{"formula": "GeBi2Te4", "sg": "R-3m", "case": "sheet, 1 layer", "xc": "vdW-DF-C09", "energy of cleavage [J/m^2]": 0.44}
{"formula": "byströmite (magnesium antimonate)", "case": "(1 0 0) surface plane, t_film = 9.5 Å", "experimental value": "bulk MgSb2O6 (P42/mnm): optical gap 4.3 eV (powder, optical)", "xc": "PBE0@PBE", "theoretical bandgap [eV]": 4.23}
{"formula": "SnGa₄Se₇", "sg": "Pc", "case": "neutral Sn-on-Se antisite defect (Sn_Se) (site 6 of 7), 24-atom cell, μi = μi(pure element)", "xc": "SCAN", "remark": "doubtful: it includes the strain energy of another functional's geometry", "E_form [eV]": 2.31}
{"formula": "CsCl-type HfOs", "case": "(1 1 0) surface plane, t_film = 4.6 Å", "xc": "PW91", "remark": "doubtful: it includes the strain energy of another functional's geometry", "surface energy [J/m^2]": 2.26}
{"formula": "Ru2PtNi", "sg": "Pmmm", "case": "(110) surface, 8.7 Å film", "xc": "optB88-vdW", "surface energy [J/m^2]": 2.28}
{"formula": "AlIn₃AsSb₃", "sg": "R3m", "xc": "DFT-PBEsol", "V/N [Å³ per atom]": 31.5}
{"formula": "Y2PBrCl2", "sg": "Pmmm", "xc": "MACE-MPA-0 (machine-learned potential)", "bulk modulus K [GPa]": 51}
{"formula": "In₃AlP₄", "sg": "P4̄2m", "case": "Zn dopant on an Al site (Zn_Al), -2.4% (001) epitaxial strain, dopant fraction 1/4", "xc": "MACE-MPA-0 (machine-learned potential)", "substitution energy [eV]": 0.73}
{"formula": "Ge₃SSeTe", "sg": "P3m1", "case": "(112̄0) surface plane, t_film = 7.9 Å", "xc": "DFT-PBEsol", "average nearest-neighbor distance ⟨dNN⟩ [Å]": 2.546, "z_max − z_min of the slab's atomic positions [Å]": 6.474, "separation of the closest pair of atoms [Å]": 2.434}
{"formula": "V2AlC MAX phase", "sg": "P63/mmc", "experimental value": "a = 2.914, c = 13.19 Å (211 MAX phase), density 4.87 g/cm³ (MAX phase, single crystal, theoretical density from lattice constants)", "xc": "DFT-PBEsol", "a [Å]": 2.879, "cell parameter along the c axis [Å]": 13.03, "volumetric mass density [g/cm3]": 5.003, "average nearest-neighbor distance ⟨dNN⟩ [Å]": 2.177, "separation of the closest pair of atoms [Å]": 1.997}
{"formula": "ditantalum silicide", "sg": "Ibam", "case": "(100) biaxial strain, ε∥ = -1%", "xc": "DFT (LDA)", "DOS within ~0.4 eV of EF [states/eV per atom]": 0.586}
{"formula": "CsTlTiF₆", "sg": "P3m1", "xc": "DFT-PBEsol", "remark": "doubtful: the cell and its end members may not have kept one structure", "Tl₂TiF₆–Cs₂TiF₆ mixing energy (P3̄m1 endmembers as reference) [meV per atom]": 4.540}